* orthorhombic Gd3Si2O8Br (Pnma, #62): r2SCAN meta-GGA formation energy -3.39 eV/atom
* struvite-type TlMgAsO4·6H2O: HSE06 hybrid DFT theoretical Eg (direct) 6.06 eV
* monoclinic BaNi2Sb2 (C2/m, #12): r2SCAN meta-GGA formation energy -0.60 eV/atom
* rhombohedral La3ScO6 (R-3, #148): r2SCAN+rVV10 atomic volume 16.4 Å³/atom
* monoclinic Cu2HgSnSe3S (Cm, #8): HSE06 hybrid DFT formation energy -0.40 eV/atom
* TiWNi6 (Pmm2): r2SCAN meta-GGA rigidity modulus 90 GPa, Young's modulus 241 GPa
* orthorhombic YMoN2 (Pnma, #62), carbon dissolved at low concentration: r2SCAN meta-GGA heat of solution of carbon on the nitrogen sublattice 0.65 eV, solution energy of C on the N site at saturation 1.02 eV, volume change per C atom substituting for N 2.1 Å³
* rhombohedral NaSbSe2 (R-3m, #166): r2SCAN+rVV10 atomic volume 25.4 Å³/atom
* tetragonal Sc5Co2Ir (I4/mcm, #140): r2SCAN meta-GGA incompressibility 98 GPa
* Hf7VO16 (P1): r2SCAN0 atomic volume 11.3 Å³/atom
* tetragonal PbMg8Cd23Se32 (P-42m, #111): HSEsol atomic volume 27.8 Å³/atom
* CaZnPb (P63mc): r2SCAN meta-GGA atomic volume 24.8 Å³/atom
* orthorhombic perovskite CaTaO2N: HSE06 hybrid DFT theoretical Eg (direct) 1.85 eV, D_calc 7.30 g cm⁻³, decomposition energy (negative if stable) 63 meV per atom [experimental value: band gap = 2.47 eV (orthorhombic perovskite, powder, UV-vis diffuse reflectance)]
* CuGaSiSe4 (I-4): HSE06 hybrid DFT theoretical bandgap 2.59 eV
* monoclinic Ag2PbO2 (C2/c, #15), H at an interstitial site: the study of a defect in DD-RSH-CAM (with r2SCAN+rVV10's lattice and size correction) formation energy of interstitial H⁺ with the Fermi level at the valence band maximum (DD-RSH-CAM, H2 gas reference) -0.99 eV
* tetragonal CdP2, Cu at an interstitial site: the study of a defect (r2SCAN, against HSE06's band edges) energy of formation of the defect with the Fermi energy at the gap centre, in the growth limit that favours it 1.40 eV, interstitial formation energy at mid-gap (elemental reference) 1.35 eV